First-principles data

GFN1-xTB (tight binding) predicts that InGa₆As₆Sb in R3m (P = 6 GPa) has an atomic volume of 22.9 Å³/atom.

DFT-r2SCAN predicts that zirconium gallium boride (Zr₂GaB) in R3̄m has an atomic volume of 17.7 Å³/atom.

PET-OMat-S (machine-learned potential) gives H₄MnSb₃NS₆ in R3 an atomic volume of 19.7 Å³/atom.

DFT-r2SCAN gives Ba₂Cr₄As₄N in Pmmm (magnetic moments reversed on every other (100) plane) an atomic volume of 20.7 Å³/atom.

DFT-PBEsol gives the Ru-Ir compound Ru₃Ir in P3m1 an atomic volume of 13.5 Å³/atom.

DFT-r2SCAN predicts that the Y-Fe-Sn compound YFe₂Sn₂ in I4/mmm has an atomic volume of 20.5 Å³/atom.

DFT-r2SCAN predicts that Rb2TeSeS4 in P1 (+2.4% uniaxial strain along [001]) has an atomic volume of 32.0 Å³/atom.

DFT-r2SCAN predicts that magnesium sulfide (MgS) in P4₂/mnm has an atomic volume of 23.5 Å³/atom. In experiments on MgS (Fm-3m), the volume is 17.61 Å³/atom (diffraction).

DFT-HSE06 gives SrRh₂SiGe in I4mm an atomic volume of 18.3 Å³/atom.

PET-OMat-S (machine-learned potential) predicts that scheelite-type CaWO₄ (under biaxial strain of +1% in the (100) plane) has an atomic volume of 13.6 Å³/atom. As measured, unstrained CaWO4 (I41/a) has a volume of 13.04 Å³/atom (298 K, diffraction).

r2SCAN+rVV10 predicts that Ru₂Mo₂Si₃Ge in P4mm has an atomic volume of 13.3 Å³/atom.

DFT-PBEsol gives 15R-ZnS (uniaxial [0001] strain of +0.75%) an atomic volume of 19.3 Å³/atom. Measurements on unstrained ZnS (15-layer polytype, R3m) find a volume of 19.85 Å³/atom (diffraction).

DFT-PBEsol predicts that Cd₅Be₂S₆Se in R3m has an atomic volume of 22.1 Å³/atom.

DFT (LDA) gives H₃PO₄ in Cm (P = 1 GPa) (remark: doubtful: it relaxed to a cell whose proportions differ from the given one's by over 8%) an atomic volume of 7.6 Å³/atom. As measured, H3PO4 (P212121) at ambient pressure has a volume of 8.01 Å³/atom (295 K, diffraction).

r2SCAN+rVV10 gives P₄Te₃ in R3̄m an atomic volume of 22.5 Å³/atom.

DFT-r2SCAN gives Co2Zn2GaSn in Amm2 an atomic volume of 15.6 Å³/atom.

MACE-MPA-0 (machine-learned potential) predicts that the Ti-Mg compound Ti₃Mg in Pm3̄m has an atomic volume of 17.9 Å³/atom.

PET-MAD-S 1.6 (machine-learned potential) gives Zn₂Hg₂S₃Te in R3m an atomic volume of 25.0 Å³/atom.

DFT-PBEsol predicts that SrAu2ZnSn in F222 (F222 order) has an atomic volume of 22.6 Å³/atom.

DFT-PBEsol predicts that the Zr-Ir-Ni compound Zr₂IrNi in Amm2 has an atomic volume of 17.2 Å³/atom.

SevenNet-l3i5 (machine-learned potential) predicts that vanadium nickel silicide (VNi₂Si₃) in I4̄2d has an atomic volume of 13.3 Å³/atom.

HSE06+D3 predicts that C₃H₅AuClN in P2₁/m has an atomic volume of 12.9 Å³/atom.

SevenNet-l3i5 (machine-learned potential) predicts that the V-Mo compound V₃Mo₂ in R3̄m has an atomic volume of 14.3 Å³/atom.

r2SCAN+D3(BJ) gives 1T-VS2 in P-3m1 (-0.5% biaxial strain in the (10-10) plane) an atomic volume of 16.7 Å³/atom.

DFT-PBEsol predicts that Fe2CoNi in P4/mmm has an atomic volume of 11.0 Å³/atom.

DFT-PBEsol gives vanadium palladium telluride (VPd₅Te) in P4/mmm (uniaxial [001] strain of -0.75%) an atomic volume of 16.4 Å³/atom.

DFT-HSE06 predicts that Ga₅NPAs₃ in Cm (P = 6 GPa) has an atomic volume of 18.4 Å³/atom.

r2SCAN+D3(BJ) predicts that Bi₂S₂Se in R3̄m has an atomic volume of 27.1 Å³/atom.

SevenNet-l3i5 (machine-learned potential) predicts that Cd₃STe₂ in Imm2 has an atomic volume of 32.7 Å³/atom.

MACE-MPA-0 (machine-learned potential) predicts that thallium palladium selenide (Tl₂Pd₃Se₄) in Fmmm (remark: doubtful: it relaxed to a cell whose proportions differ from the given one's by over 8%) has an atomic volume of 26.5 Å³/atom.

DFT-r2SCAN gives cubic ZnO₂ (uniaxial [110] strain of +2%) an atomic volume of 9.8 Å³/atom.

SevenNet-l3i5 (machine-learned potential) predicts that the Au-In compound Au₆In₅ in C2/m (uniaxial [100] strain of -4.5%) has an atomic volume of 22.1 Å³/atom.